Ge$_2$SiN$_4$ (space group Cc), In dopant on a Ge site (InGe) (site 1 of 2), 1 out of 8 by PBEsol → cell parameter a 6.779 angstrom, b 9.574 angstrom, length of lattice vector c 5.848 angstrom, avg. dopant–NN distance (4 neighbors) 2.059 angstrom, relative change in mean atomic volume 3.401 %
SrCu$_2$O$_2$ (space group Fddd), Ag dopant on a Sr site (AgSr), 1 out of 6 by PBE → cell parameter a 7.947 angstrom, b 8.057 angstrom, length of lattice vector c 9.521 angstrom, avg. dopant–NN distance (6 neighbors) 2.861 angstrom, relative change in mean atomic volume 0.232 %
GeSiCSn (space group P3m1) by PBE → cell parameter a 3.751 angstrom, length of lattice vector c 6.241 angstrom, ρ 5.053 g/cm^3, nearest-neighbor distance averaged over all atoms 2.118 angstrom, shortest interatomic distance 1.915 angstrom
zinc-blende GaP (space group F-43m) by PBEsol → cell parameter a 5.439 angstrom, ρ 4.158 g/cm^3, nearest-neighbor distance averaged over all atoms 2.355 angstrom, shortest interatomic distance 2.355 angstrom [experiment: a = 5.45 Å (zincblende, 300 K), density = 4.138 g/cm³ (cubic, 300 K)]
quaternary Heusler MnFeCoSi by LDA → cell parameter a 5.481 angstrom [experiment: a = 5.658 Å (polycrystal, 295 K, X-ray diffraction)]
ordered Hf$_{0.5}$Zr$_{0.5}$N (space group P-3m1), vanadium dopant on a Hf site, 1 out of 8 by r2SCAN → cell parameter a 3.141 angstrom, length of lattice vector c 10.89 angstrom, avg. dopant–NN distance (6 neighbors) 2.231 angstrom, relative change in mean atomic volume -1.349 %
RbMg$_4$ScAs$_4$ (space group P2/m) by PBEsol → cell parameter a 7.056 angstrom, b 4.324 angstrom, length of lattice vector c 7.647 angstrom
Sn2S3Se (space group Pmc21) by PBE+D3(BJ) → cell parameter a 3.706 angstrom, b 6.409 angstrom, length of lattice vector c 11.80 angstrom, ρ 4.891 g/cm^3, nearest-neighbor distance averaged over all atoms 2.603 angstrom, mean spacing of neighbouring layers 5.898 angstrom